Calculated properties

- amorphous indium zinc oxide with an atomic In:Zn ratio of 1:3, Zn atom (bonded to 4 O; 3.59 Å from the defect) at an O vacancy (charge +2; the missing O was bonded to 2 In and 1 Zn; nearest metals In at 2.3 Å, Zn at 2.3 Å, In at 2.7 Å, Zn at 2.8 Å and Zn at 2.9 Å): LAK on r²SCAN geometries (remark: such values missed their lab check; a learned potential made the glass) quadrupole coupling C_Q of ⁶⁷Zn -15.1 MHz
- gas-phase reaction [Ag(iPr-amd)]2 → 2 Ag(iPr-amd), iPr-amd: N,N'-diisopropylacetamidinato: a collision-limit estimate on ωB97M(2)//PBE0-D3(BJ) (remark: not checked against measurements) log10 of an upper bound on the high-pressure rate constant in s⁻¹ (200 °C) -13.5, log10 of an upper bound on the high-pressure rate constant in s⁻¹ (300 °C) -7.3, log10 of an upper bound on the high-pressure rate constant in s⁻¹ (400 °C) -3.0
- orthorhombic Cu3Ge, r2SCAN-optimized geometry with lattice parameters a < c < b: LAK + Boltzmann transport with a constant mean free path (remark: not checked against measurements) transverse orbital magnetoresistance Δρ/ρ (averaged over three axes, with field times mean free path at 100 T nm) 2.3 %, transverse orbital magnetoresistance Δρ/ρ (averaged over three axes, with field times mean free path at 1000 T nm) 43 %, longitudinal orbital magnetoresistance Δρ/ρ (averaged over three axes, with field times mean free path at 100 T nm) 1.2 %, longitudinal orbital magnetoresistance Δρ/ρ (averaged over three axes, with field times mean free path at 1000 T nm) 21 %
- splitting of surface-bound Pt(CH2CHCH) into one platinum adatom and adsorbed CH2CHCH on the silicon-terminated (011) face of PtSi (unit-cell edges b < a < c): optB88-vdW//rev-vdW-DF2 (remark: this method puts whole depositions too far uphill) reaction energy (each species adsorbed separately) -0.01 eV
- amorphous indium gallium oxide with an atomic In:Ga ratio of 3:1, In atom (bonded to 5 O; to 6 O without the defect; 3.18 Å from the defect) at interstitial H (charge +1; as a hydroxyl; nearest metals Ga at 2.5 Å, In at 2.7 Å, Ga at 2.9 Å, Ga at 3.2 Å and In at 3.2 Å): r²SCAN (remark: such values missed their lab check, which had only other elements; a learned potential made the glass) quadrupole coupling C_Q of ¹¹⁵In -198 MHz, field-gradient asymmetry η 0.55
- low-density amorphous InGaZnO4 (4.75 g/cm³), O atom (bonded to 1 In, 1 Ga and 1 Zn at 1.83 to 2.10 Å), melt-quench model no. 4, without defects: r²SCAN with semicore states (remark: such values missed their lab check; a learned potential made the glass) quadrupole coupling C_Q of ¹⁷O 5.55 MHz
- gas-phase abstraction MoH2Cp2 + NH2 → MoHCp2 + NH3: ωB97X-D3(BJ) reaction entropy at 298 K and 1 bar 8.2 J/(mol K), zero-point contribution to the reaction enthalpy 14.4 kJ/mol
- freestanding 1T-PtS2 monolayer with one O adatom: HSE (remark: a hybrid suits the metal reservoir poorly; not checked against measurements) formation energy when neutral (from O2 gas) -0.73 eV
- the gas-phase dissociation AsI2 → AsI + I: ωB97M-V//ωB97X-D3(BJ) (remark: not checked against measurements) bond dissociation energy at 0 K 1.88 eV
- IrSi [#62], (2 0 1) face, outer planes as cut: Ir/IrSi/IrSi/Ir at depths of 0.0/0.2/1.2/1.5 Å, axes: 5.6 × 3.3 × 6.3 Å: rev-vdW-DF2 (remark: not checked against measurements) work function 4.9 eV [measured: IrSi (Pnma): work function = 5.08 eV (photoemission in UHV)]
- Pca2₁ Hf0.5Zr0.5O2 with 3.12% Ca on cation sites, compensated by vacancies on 1.56% of O sites, film orientation (111), biaxial strain -1%, one Zr16Hf15CaO63 SQS, switching path: uniform, polar ↔ spacer layer swap: r²SCAN (remark: the same calculation in r2SCAN+rVV10 missed its lab check; real films switch at far lower fields) intrinsic coercive field from the path's steepest slope (forward) 9.7 MV/cm, intrinsic coercive field from the path's steepest slope (backward) 8.6 MV/cm
- α-PbO2-type TiO2 with 4 Al for Ti and 2 O vacancies in 12 formula units, one quasi-random cell, stress-free, space group P1: r²SCAN+rVV10 (remark: not checked against measurements; the α-PbO2-type cell is partly reconstructed; the α-PbO2-type cell's phonons weren't tested) shortest lattice constant 4.866 Å, middle lattice constant 4.932 Å, longest lattice constant 5.501 Å, volume per formula unit 31.74 Å³, largest displacement from an ideal site 0.76 Å